First-principles data

[r2SCAN+rVV10] ε-indium monoselenide: conduction-band effective mass parallel to the ab plane = 0.15 m₀, conduction-band effective mass along c = 0.095 m₀; vs expt.: InSe (R3m): electron mass 0.141 m_e (in the basal plane); InSe (layered, R3m): electron mass 0.081 m_e (along c, cyclotron resonance)
[r2SCAN+U] zinc iron aluminum oxide Zn3Fe2Al4O12 [C2/m, No. 12]: electron effective mass me* along the b direction = 7.8 m₀
[r2SCAN+rVV10] C12H13CsO9 [P-1, No. 2]: me* (14° from [10−1]) = 4.8 m₀, me* (5° from [101]) = 24 m₀, electron effective mass at 6° from the normal to the ac plane = 28 m₀
[r2SCAN+rVV10] C8H8Cd2N16 [P21/c, No. 14]: electron effective mass along a direction 19° from [100] = 17 m₀
[r2SCAN meta-GGA] CeEr3S6 [P21/m]: electron effective mass me* along the b direction = 0.46 m₀, me* at 10° from the ab-plane normal = 0.92 m₀, electron effective mass along a direction 10° from [100] = 1.6 m₀
[r2SCAN+rVV10] KNpH2Cl8 [P-1, No. 2]: electron effective mass along a direction 3° from [001] = 17 m₀, electron effective mass along a direction 2° from [100] = 27 m₀
[r2SCAN+rVV10] Hf2TeSe3 [P-3m1, No. 164]: conduction-band effective mass parallel to the ab plane = 0.30 m₀, conduction-band effective mass along c = 0.72 m₀
[r2SCAN meta-GGA] lanthanum actinium nitride LaAcN2 [R-3m, No. 166]: conduction-band effective mass parallel to the ab plane = 0.28 m₀, conduction-band effective mass along c = 0.27 m₀
[r2SCAN meta-GGA] Cu2Nb8O21 [C2/m]: out-of-plane (⊥ ab) electron effective mass m* = 1.3 m₀, electron effective mass me* along the b direction = 2.5 m₀, electron effective mass along a = 4.6 m₀
[r2SCAN+rVV10] Ca8As5Br [I-4]: conduction-band effective mass parallel to the ab plane = 2.2 m₀, conduction-band effective mass along c = 0.67 m₀
[r2SCAN+U] BaCoRhO6 [P1]: me* at 8° from the ab-plane normal = 2.7 m₀, electron effective mass along a direction 8° from [100] = 8.7 m₀
[r2SCAN+U] V3O5F [Pm, No. 6]: electron effective mass along a = 1.1 m₀, electron effective mass me* along the b direction = 3.0 m₀, out-of-plane (⊥ ab) electron effective mass m* = 16 m₀
[r2SCAN+U] MnNb2O6 [Pbcn]: electron effective mass me* along the b direction = 6.9 m₀, conduction-band effective mass along c = 17 m₀, electron effective mass along a = 31 m₀
[r2SCAN meta-GGA] Cs2BaNpO5 [Immm]: electron effective mass along a = 1.8 m₀, electron effective mass me* along the b direction = 5.0 m₀
[r2SCAN meta-GGA] Re3HS4 [C2/m, No. 12]: electron eff. mass (15° off the (100) normal) = 0.35 m₀, electron effective mass along a direction 15° from [001] = 0.90 m₀, electron effective mass me* along the b direction = 1.2 m₀
[r2SCAN meta-GGA] sodium niobium oxide Na2Nb4O11 [Cc, No. 9]: conduction-band effective mass along the [10−1] axis = 0.93 m₀, electron effective mass me* along the b direction = 2.4 m₀, me* (10° from [101]) = 3.8 m₀